DFT results

HSE06 run on Ag2ZnGeTe4 (I-4), Bi substituting for Te, 1 in 16 (remark: doubtful: it includes the strain energy of another functional's geometry) finished: substitution energy = 1.60 eV
r²SCAN run on monoclinic YScO4 (Cm) finished: lattice constant a = 6.700 Å, lattice constant b = 3.562 Å, lattice constant c = 5.955 Å, density = 4.650 g/cm³, mean distance to the nearest neighbour = 1.928 Å, mean distance from Y to its 7 nearest neighbours = 2.296 Å
r2SCAN+D4 run on LiInSi2O6 clinopyroxene (001) surface, 7.6 Å thick finished: calculated smallest direct gap = 2.148 eV
MS1 run on hexagonal Sc4P3Te (P63/mmc) finished: density of states within about 0.4 eV of the Fermi level = 0.260 states/eV per atom
r²SCAN run on MgHgSn2As4 (I-4), In substituting for Sn (site 1 of 2), 1 in 8 finished: lattice constant a = 6.095 Å, lattice constant c = 12.07 Å, mean distance from the doped site to its 4 nearest neighbours = 2.633 Å, change in volume per atom = -0.090 %
r²SCAN run on orthorhombic RbCuO2 (Cmcm) finished: calculated band gap = 1.32 eV
HSE03 run on monoclinic Zr3FeCu (C2/m) finished: density of states within about 0.2 eV of the Fermi level = 0.767 states/eV per atom
PBEsol run on wolframite-type zinc tungstate, Re_W center, 1/4 substitution finished: net spin moment of the cell = 1 μB
PBEsol run on triclinic Au3GeSb (P-1) finished: lattice constant a = 4.454 Å, lattice constant b = 6.770 Å, lattice constant c = 7.589 Å, density = 12.41 g/cm³, mean distance to the nearest neighbour = 2.635 Å, shortest distance between two atoms = 2.525 Å
PBEsol run on orthorhombic Sc4AlInN6 (Cmmm) finished: elastic Debye temperature = 796.0 K
HSE06 run on monoclinic Co3Tl2O8 (C2/m) finished: largest spin moment on one atom = 0.300 μB
r2SCAN+SOC run on triclinic MgAu8Ga2 (P-1) finished: density of states within about 0.4 eV of the Fermi level = 0.254 states/eV per atom
r²SCAN run on Ca2PdZn7 (C222), Sr substituting for Ca, 1 in 6 (remark: doubtful) finished: density of states within about 0.4 eV of the Fermi level = 0.375 states/eV per atom
HSE06 run on tetragonal RuNi8 (I4/mmm) finished: density of states within about 0.2 eV of the Fermi level = 0.324 states/eV per atom, spin polarisation near the Fermi level = -31.17 %, largest spin moment on one atom = 1.939 μB
BEEF-vdW run on monoclinic Zr6C3O2 (110) surface (C2/m), 4.7 Å thick finished: work function = 3.51 eV
r²SCAN run on Cr3Ir (Pm-3n), Li substituting for Ir, 1 in 8 finished: lattice constant a = 4.594 Å, mean distance from the doped site to its 12 nearest neighbours = 2.497 Å, change in volume per atom = -1.126 %
PET-OMat-S (machine-learned potential) run on orthorhombic Ca2Mn2CuNiAs4 (I212121) finished: shear modulus (Hill average) = 22.74 GPa, Young's modulus (Hill average) = 61.22 GPa, highest zone-centre vibration of the computed cell = 277.8 cm⁻¹, energy of mixing from Ca2Cu3NiAs4 and Ca2Mn3NiAs4 in the P-4m2 structure = -11.94 meV/atom, Poisson's ratio (Hill average) = 0.346, longitudinal speed of sound in a polycrystal = 4.106 km/s
PBEsol run on orthorhombic MgLaNiAl (110) surface (Cmc21), 11.9 Å thick finished: density of states within about 0.2 eV of the Fermi level = 0.603 states/eV per atom
HSE06 run on trigonal Ba2MgF6 (P-3m1), O_F center, 1/18 substitution finished: calculated widest gap near the Fermi level = 4.282 eV, calculated gap between filled and empty levels = 3.802 eV, net spin moment of the cell = 1 μB, largest spin moment on one atom = 0.859 μB
r²SCAN run on orthorhombic copper germanate (remark: not the ground state) finished: largest spin moment on one atom = 0.712 μB
r2SCAN+rVV10 run on tetragonal TiRu3RhAl3 (P4mm), Mn_Ti center, 1/4 substitution finished: density of states within about 0.4 eV of the Fermi level = 0.565 states/eV per atom, spin polarisation near the Fermi level = 12.88 %, net spin moment of the cell = 3.46 μB, largest spin moment on one atom = 3.700 μB
PBEsol run on tetragonal CaNi4Sb2 (I4/mcm) finished: bulk modulus = 128 GPa
PET-OMat-S (machine-learned potential) run on cubic YbGa (Pm-3m) finished: volume = 21.9 Å³/atom; vs experiment: YbGa (P4/mmm): volume 22.97 Å³/atom (diffraction)
HSE06 run on W4Mo3 (R3m), (11-20) surface, 8.9 Å film finished: calculated band gap = 0.00 eV
r2SCAN+D3(BJ)-ATM run on tetragonal BaMg2As2 (I4/mmm), neutral V_As center, relative to the pure elements, supercell of 45 atoms finished: formation energy = 3.72 eV
HSE06 run on trigonal Hf3VC2As2 (P3m1), neutral vanadium-on-hafnium antisite (site 2 of 3), 32-atom supercell finished: density of states within about 0.4 eV of the Fermi level = 0.327 states/eV per atom
HSE06 run on hexagonal MgZr6Sn (P-6m2), Pb_Sn center, 1/6 substitution finished: density of states within about 0.4 eV of the Fermi level = 0.622 states/eV per atom
HSE06 run on monoclinic LaAlTa2O8 (P2) finished: calculated band gap = 5.26 eV
r2SCAN+SOC run on Ba2RhIr3Sn4 (P-4m2), neutral Ba vacancy, 30-atom cell finished: density of states within about 0.4 eV of the Fermi level = 0.568 states/eV per atom
MACE-MPA-0 (machine-learned potential) run on SnGe2Si3N8 (R-3m), O substituting for N (next to 1 Ge and 3 Si), 1 in 16 finished: substitution energy = -2.29 eV
optPBE-vdW run on Fe11Si (C2/m), Os substituting for Fe (site 1 of 5), 1 in 33 finished: density of states within about 0.4 eV of the Fermi level = 0.968 states/eV per atom, spin polarisation near the Fermi level = 9.53 %, net spin moment of the cell = 69.93 μB, largest spin moment on one atom = 2.368 μB
PBEsol+DMFT run on rhombohedral Rh2Co5 (R-3m), Ir_Co center (site 1 of 3), Ir doping level: 20% finished: largest lasting moment of a d shell in the paramagnet = 0.867 μB, largest instantaneous moment of a d shell = 1.676 μB